Computed values

We ran PBE on anti-Ruddlesden-Popper Ca$_4$OSb$_2$ (space group I4/mmm, No. 139) and found that its calculated band gap E$_g$ is 0.92 eV.

When As$_4$Au$_2$Eu$_3$Zn$_2$ (space group P$\bar{3}$m1, No. 164) is calculated with r²SCAN (remark: the magnetic order is undecided), the largest local moment is 6.86 Bohr magnetons, the J$_s$ is 0.97 T, the absolute DOS spin polarization at E$_F$ is 77 % and the FM stabilisation energy against the most favourable competing order is 1 meV per magnetic atom.

We ran r2SCAN+rVV10 on RbBeF3 (space group Pnma) and found that its magnetic moment per atom is 0.00 μB per atom.

When Ni3Mn2TeO8 (space group R-3m) is calculated with r2SCAN+U, the largest local moment is 3.95 Bohr magnetons, the J$_s$ is 0.29 T and the FM stabilisation energy against the most favourable competing order is -39 meV per magnetic atom.

When Cd$_2$Te$_3$Tl$_2$ (space group Pnma, No. 62) is calculated with r²SCAN, the D$_{calc}$ is 6.86 g/cc, the energy above the lowest-energy combination of other phases is 11 meV/atom and the atomisation energy per atom is 2.34 eV atom⁻¹.

We ran r2SCAN+U on F$_5$Fe$_4$O$_3$ (space group Cmcm, No. 63) and found that its magnetic moment per atom is 0.08 μB per atom.

We ran r2SCAN+U on Cl$_5$MnW (space group C222$_1$, No. 20) and found that its E$_{form}$ is -1.23 eV atom⁻¹.

When ScW2Re3B4 (space group Pmmm) is calculated with r²SCAN, the E$_{form}$ is -0.37 eV atom⁻¹.

We ran r²SCAN on UNSe (space group R-3m) (remark: the crystal is unstable) and found that its energy liberated by reaction with solid H2O is 1.05 eV per molecule.

We ran PBE on B$_5$Cr$_2$EuSi (space group Imm2, No. 44) and found that its magnetic moment per atom is 0.00 μB per atom.

We ran r2SCAN+U on CuCr2O4 (space group I41/amd) and found that its largest local moment is 2.40 Bohr magnetons, its J$_s$ is 0.82 T and its FM stabilisation energy against the most favourable competing order is 17 meV per magnetic atom. Experiment gives CuCr2O4 (I41/amd) an ordered moment of 2.61 μB (for Cr, the total of its ferrimagnetic and antiferromagnetic components, at 2 K, by neutron diffraction, on a powder) and a saturation moment per atom of 0.071 μB (tetragonally distorted normal spinel, approximate value).

When La2TiO4 (space group I4/mmm) is calculated with r²SCAN, the D$_{calc}$ is 6.66 g/cc, the energy above the lowest-energy combination of other phases is 99 meV/atom, the atomisation energy per atom is 6.76 eV atom⁻¹ and the DOS at the Fermi level is 0.30 per eV per atom.

When CrB-type BNb (without spin polarization) is calculated with PBE, the calculated band gap E$_g$ is 0.00 eV. When BNb (Cmcm) is measured, the band gap is 0 eV (a metal, no gap).

When CrMn$_2$NaO$_6$ (space group P6$_3$/m, No. 176) is calculated with r2SCAN+rVV10, the calculated minimum direct band gap is 1.81 eV.

We ran QSGW on vacancy-ordered double perovskite Cl$_6$Cs$_2$Sn (space group Fm$\bar{3}$m, No. 225) and found that its minimum vertical gap E$_g$,dir in qsGW is 6.42 eV. In the lab, it shows an optical gap of 4.89 eV (powder, diffuse reflectance).

We ran r2SCAN+rVV10 on AgBr$_5$Pd (space group P$\bar{1}$, No. 2) and found that its E$_{form}$ is -0.33 eV atom⁻¹.

We ran r2SCAN+rVV10 on AcBi$_2$ClO$_4$ (space group P4/mmm, No. 123) and found that its compression modulus is 72 GPa.

We ran r2SCAN+rVV10 on Ba$_3$Pb$_4$Se$_2$Te$_5$ (space group R$\bar{3}$m, No. 166) and found that its E$_{form}$ is -1.25 eV atom⁻¹.

We ran r²SCAN on LiSi (space group I4$_1$/amd, No. 141) and found that its E$_{form}$ is -0.13 eV atom⁻¹. As measured, LiSi (I41/a) has a formation enthalpy of -36.61 kJ/mol (powder, 298 K).

When F$_2$OTi (space group P3$_1$21, No. 152) is calculated with PBEsol, the magnetic moment per atom is 0.00 μB per atom.

When YAu4In (space group F-43m) is calculated with PBE, the calculated band gap E$_g$ is 0.00 eV.

When K2CaZrSe4 (space group C2/c) is calculated with r2SCAN+rVV10, the magnetic moment per atom is 0.00 μB per atom.

When Ge$_3$Hg$_2$S$_7$ (space group P2, No. 3) is calculated with r²SCAN, the volume is 26.4 Å³/atom.

When F$_6$FeNi (space group P4/m, No. 83) is calculated with r2SCAN+U, the largest local moment is 4.01 Bohr magnetons, the J$_s$ is 0.00 T and the FM stabilisation energy against the most favourable competing order is -61 meV per magnetic atom.